Calculated properties

| formula | space group | case | method | mean atomic volume [Å³/atom] | observed |
|---|---|---|---|---|---|
| Ru6 Ti5 | Immm | under biaxial strain of +1% in the (100) plane | GGA-PBEsol | 14.9 | - |
| In1 Pt3 Sc4 | R-3m | - | HSE06 hybrid DFT | 18.8 | - |
| chalcopyrite ZnGeAs2 | I-42d | - | vdW-DF-C09 | 23.2 | volume = 22.40 Å³/atom (diffraction) |
| C1 Se2 | P42/mnm | at a pressure of 3 GPa, P41212 starting geometry | rVV10 | 24.4 | - |
| As2 Ba1 Zr1 | P63/mmc | - | SevenNet-l3i5 (machine-learned potential) | 27.4 | - |
| Al4 O8 Si1 | C2/m | - | r2SCAN meta-GGA | 9.5 | - |
| Al2 C1 Fe2 La2 | C2/m | - | GGA-PBEsol | 18.1 | - |
| C4H9NO2Te | P-1 | - | r2SCAN+D3(BJ) | 9.7 | - |
| Pt1 S4 Zr1 | P2/m | - | HSE06+D3 | 21.0 | - |
| Sb1 Ta1 Zr2 | P4/mmm | - | PET-OMat-S (machine-learned potential) | 21.2 | - |
| ordered Ga0.5Al0.5N | Cm | under biaxial strain of +0.75% in the (100) plane | MACE-MPA-0 (machine-learned potential) | 11.3 | - |
| O7 Sc2 Zr2 | Fd-3m | - | GGA-PBEsol | 11.9 | - |
| In3 S4 | Cmmm | - | PET-MAD-S 1.6 (machine-learned potential) | 22.7 | In3 S4 (Fd-3m): volume = 22.02 Å³/atom (diffraction) |
| AuTaF6 | P42/mcm | - | GGA-PBEsol | 15.1 | - |
| SbAs | Imm2 | - | r2SCAN+D3(BJ) | 25.4 | SbAs (R-3m): volume = 25.35 Å³/atom (diffraction) |
| GaBPAs | Pmm2 | - | HSE06 hybrid DFT | 16.7 | - |
| CH4N2O | Pnma | under 4 GPa | r2SCAN+D3(BJ) | 6.8 | - |
| wurtzite HgTe | P63mc | - | r2SCAN meta-GGA | 35.6 | HgTe (F-43m): volume = 33.50 Å³/atom (diffraction) |
| C10H4N2S2 | P-1 | under biaxial strain of +1% in the (010) plane | r2SCAN+D3(BJ) | 12.5 | unstrained C10H4N2S2 (P-1): volume = 12.78 Å³/atom (173 K, diffraction) |
| B4 Ta3 | Immm | ε_[001] = +0.75%, uniaxial | r2SCAN meta-GGA | 10.4 | unstrained B4 Ta3 (Immm): volume = 10.30 Å³/atom (diffraction) |
| 4H-Ag | P63/mmc | +2% uniaxial strain along [11-20] | MACE-MPA-0 (machine-learned potential) | 18.1 | unstrained Ag (P63/mmc): volume = 18.04 Å³/atom (diffraction) |
| Ru3 Ta2 V1 | P63/mmc | - | MACE-MPA-0 (machine-learned potential) | 15.2 | - |
| GeSi3C3Sn | P3m1 | -3% uniaxial strain along [0001] | GGA-PBEsol | 13.8 | - |
| Pb3 Rb2 Te5 | C2/m | - | r2SCAN meta-GGA | 41.3 | - |